Computed values

PET-OMat-S (machine-learned potential) predicts that MnFePtNi (Pmmm, #47) has a shear modulus (VRH average) of 71.02 GPa and an aggregate Young's modulus Y (VRH) of 175.3 GPa.
r²SCAN gives YFe3Ga4O12 (C2, #5) a largest local magnetic moment (spin contribution) of 4.170 μ_B.
HSEsol gives cubic barium tin oxide a theoretical bandgap energy of 1.98 eV. As measured, BaSnO3 (Pm-3m) has a band gap of 3.15 eV (powder, diffuse reflectance).
GGA-PBEsol gives ordered In0.8Al0.2P0.2Sb0.8 (P4mm, #99) a calculated density of 6.461 g/cm3, a mean nearest-neighbour distance of 2.869 angstrom, a lattice constant a of 3.948 angstrom, a c-axis lattice parameter of 16.56 angstrom and an average P-site bond length (5 nearest neighbors) of 2.758 angstrom.
GGA-PBE predicts that silicon dioxide (SiO2) (P6222, #180) ((11-20) plane strained biaxially by +1%) has a ΔE vs. the undeformed cell of 1.679 meV/atom and an average in-plane normal stress (+ tensile, − compressive) of 2.020 GPa.
SevenNet-l3i5 (machine-learned potential) predicts that MgCu3S4 (P4mm, #99) (at 4 GPa) has a volume per atom of 16.8 Å³ per atom.
HSEsol predicts that ordered Sn0.5Ge0.5S (Pmn21, #31) has a theoretical bandgap energy of 1.22 eV.
GGA-PBEsol gives B-niobium(V) oxide (-1% axial strain in the [100] direction) a theoretical minimum vertical band gap of 2.791 eV. Measurements on unstrained Nb2O5 (orthorhombic T-phase, Pbam) find a band gap of 3.42 eV (powder, UV-vis spectroscopy).